crystal & symmetry & system & observed & method & remark & result \\
\hline
GaHg₂CuS₄ & I4̄ & - & - & DFT-PBEsol & - & Hill-averaged shear modulus G_H 24.21 GPa; Hill Young's modulus E_H 65.32 GPa; second-order elastic constant C11 92.82 GPa; second-order elastic constant C12 63.65 GPa; second-order elastic constant C13 62.09 GPa \\
InRbBr₂ & C2/c & - & - & WC & doubtful: it includes the strain energy of another functional's geometry & formation energy per atom -1.25 eV atom⁻¹ \\
MoSnTe₄ & P6̄m2 & - & - & DFT-r2SCAN & doubtful & average DOS within approximately ±0.4 eV of the Fermi level 0.374 states/eV per atom \\
PbKF₂Br & Cmcm & (100) face, 8.9 Å film & - & r2SCAN+SOC & doubtful: it includes the strain energy of another functional's geometry & surface energy 0.33 J/m2 \\
TlRbS & C2/m & (110) face, 12.6 Å film & - & DFT-HSE06 & - & calculated smallest valence-to-conduction band gap at the same k-point 2.001 eV \\
Ni₂BaSi & Pmmn & (100) face, 8.0 Å film & - & DFT-r2SCAN & doubtful & average DOS within approximately ±0.2 eV of the Fermi level 0.567 states/eV per atom \\
Au7In6Sn2 & R3 & Ge substituting for In (11-fold site), 1 in 12 & - & vdW-DF3-opt2 & doubtful: it includes the strain energy of another functional's geometry & substitution energy E_sub 0.31 eV \\
Ti5O2 & - & (001) film, about 8 Å thick, with V for the outermost Ti & - & DFT-PBEsol & - & mean distance to the closest neighbouring atom 2.017 Å; separation of the outermost nuclei along the surface normal 6.019 Å; shortest interatomic distance between a substituted site and the remainder of the film 2.060 Å \\
BaAu6Si8 & R-3 & neutral Si interstitial, 30-atom cell, from the pure elements & - & PET-OMat-S (machine-learned potential) & - & formation energy 1.39 eV \\
V₂S₃ & R3̄c & (101̄1) face, 4.6 Å film & - & DFT-PBEsol & - & mean distance to the closest neighbouring atom 2.227 Å; height difference between the highest and lowest nuclei in the film 3.280 Å; shortest interatomic distance d_min 2.182 Å \\
Sn₃La₅O & P6₃/mcm & - & - & DFT-PBEsol & - & average DOS within approximately ±0.4 eV of the Fermi level 0.725 states/eV per atom \\
Hg₂Cd₅Zn₃Se₂Te₈ & Pm & - & - & r2SCAN0 & doubtful: it includes the strain energy of another functional's geometry & enthalpy of mixing ΔH_mix from the R3m end members Cd₄HgSeTe₄ and Zn₄HgSeTe₄ 11.61 meV per atom \\
Zr₃Te & - & (110) surface slab, about 10 Å thick, with Se for the outermost Te & - & DFT-PBEsol & - & average DOS within approximately ±0.2 eV of the Fermi level 1.211 states/eV per atom \\
InCoIrSc & F4̄3m & (110) face, 4.4 Å film & - & PET-OMat-S (machine-learned potential) & - & surface energy 1.28 J/m2 \\
GeSi₃C & Cm & - & - & DFT-PBEsol & - & average DOS within approximately ±0.4 eV of the Fermi level 0.143 states/eV per atom \\
In₃RuY₂ & P6₃/mmc & (101̄0) face, 15.0 Å film & - & DFT (LDA) & - & average DOS within approximately ±0.2 eV of the Fermi level 0.748 states/eV per atom \\
CoMnGe & Pnma & - & - & DFT-r2SCAN & - & formation energy per atom -0.26 eV atom⁻¹ \\
MgPSe3 & - & Te substituting for Se in a sheet, 1 in 24 & - & r2SCAN+D3(BJ) & - & electron affinity χ 3.76 eV \\
CuMnO₂ & I4₁22 & - & CuMnO2 (C2/m): volume 11.38 Å³/atom (diffraction) & DFT-PBEsol & - & average volume per atom 10.9 A^3/atom \\
Al₂Ag₂La & P4/nmm & (100) face, 6.6 Å film & - & DFT-r2SCAN & - & work function 3.58 eV \\
ordered RuGe₀.₂₅Si₀.₇₅ & P4/mmm & - & - & DFT-HSE06 & - & calculated bandgap energy 0.00 eV \\
Fe₂P₂O₇ & C2/m & (010) face, 4.0 Å film & - & optB88-vdW & - & ionisation energy 5.04 eV \\
PdCs₂H₄ & P4₂/mnm & (100) face, 12.2 Å film & - & DFT-PBEsol & - & electron affinity χ 1.34 eV \\
AlGaNa₂O₄ & I4̄ & - & - & DFT-PBEsol & - & ε_∞ (isotropic average) 2.894; long-wavelength refractive index n_∞ averaged over polarisation directions 1.701; birefringence Δn (n_e − n_o) 0.028 \\
Zr₃Hf₄C₇ & Cm & point defect N_C (site 4 of 7), 1 in 21 & - & DFT-r2SCAN & - & substitution energy E_sub -2.24 eV \\
AlCsCl₄ & Pnma & (100) face, 17.5 Å film & - & DFT-HSE06 & - & calculated smallest valence-to-conduction band gap at the same k-point 6.628 eV \\
In₄Rh & P4/mmm & (001) face, 12.0 Å film & - & DFT (LDA) & doubtful: it includes the strain energy of another functional's geometry & surface energy 0.71 J/m2 \\
Pt₄BaSi₄ & I4/m & (100) face, 16.9 Å film & - & DFT-r2SCAN & - & surface energy 1.27 J/m2 \\
Ti₂ZrSe₆ & - & point defect V_Ti× in a sheet, 27-atom cell & - & r2SCAN+D3(BJ) & doubtful & electron affinity χ 5.23 eV \\
InMgCa & P6̄2m & (101̄0) face, 20.7 Å film & - & vdW-DF2 & doubtful: it includes the strain energy of another functional's geometry & surface energy 0.80 J/m2 \\
Y₂MgGeO₆ & R3̄ & point defect V_Ge×, 40-atom cell, from the pure elements & - & DFT-HSE06 & doubtful: it includes the strain energy of another functional's geometry & formation energy 11.81 eV \\
PtPd₂Ge₂ & Cmc2₁ & (100) face, 3.8 Å film & - & HSEsol & - & calculated bandgap energy 0.00 eV \\